PBEsol predicts that CaSrICl3 (R3m) has a volume of 30.1 Å³ per atom.
AM05 predicts that tetragonal lanthanum vanadate has a volume of 15.2 Å³ per atom. As measured, LaVO4 (P21/c) has a volume of 13.90 Å³/atom (293 K, diffraction).
LDA gives CsKBiF6 (P3m1) an energy of formation of -2.64 eV per atom.
PET-OMat-S (machine-learned potential) predicts that NiAgIn4 (P4/mmm) has a volume of 22.5 Å³ per atom.
PET-OMAD-S (machine-learned potential) gives ordered TiSi0.5Ge0.5 (P2/m) (remark: without LO-TO splitting) a top optical phonon of 358 cm⁻¹.
HSE06 predicts that ordered In0.75Ga0.25P0.5Sb0.5 (C2/m) (in the In3GaAs2Sb2 lattice) has a calculated band gap of 0.00 eV.
r²SCAN+D3(BJ) gives ZnTlF6 (P-1) (in the HgTlF6 lattice) (remark: without LO-TO splitting) a top optical phonon of 494 cm⁻¹.
AM05 predicts that Ca2LaBiO6 (R-3) has an energy of formation of -2.38 eV per atom.